DFT results

Compound & Symmetry & System & Theory & Atomic volume [Å³ per atom] & measured \\
\hline
SrPdAuSi$_2$ & I$\bar{4}$m2 & -1.2% [110] uniaxial strain & r2SCAN & 19.0 & - \\
CsCN & Pmmn & - & MACE-MPA-0 (machine-learned potential) & 31.4 & - \\
Ag2CaSrCl6 & R3 & - & vdW-DF3-opt2 & 26.3 & - \\
Ti$_2$ZnN & Cmcm & - & PBEsol & 12.3 & - \\
Pt2Mo-type VNi2 & Immm & +1.6% biaxial strain in the (010) plane & HSE12s & 11.0 & unstrained VNi2 (Immm): volume = 11.57 Å³/atom (diffraction) \\
AlN & F$\bar{4}$3m & -1.5% [111] uniaxial strain & MACE-MPA-0 (machine-learned potential) & 10.6 & unstrained AlN (P63mc): volume = 10.43 Å³/atom (diffraction) \\
Zn$_2$SbTe & P$\bar{6}$m2 & - & PBEsol & 22.3 & - \\
In5P4Sb & I-4m2 & - & PET-OMAD-S (machine-learned potential) & 27.1 & - \\